First-principles data

formula  symmetry  functional  remark  volume per atom [Å3/atom]  expt.
Zn₂BeCd₂Mg₃S₈  Cmm2  PBEsol  -  21.0  -
cerium nickel germanide CeNi₂Ge₂  I4/mmm  SevenNet-0 (machine-learned potential)  -  16.7  -
strontium zirconium oxide SrZrO₃  Imma  PBE  doubtful  14.1  SrZrO3 (Pnma): volume = 13.79 Å³/atom (diffraction)
PdNi  Pmmn  EAM (force field)  -  13.1  -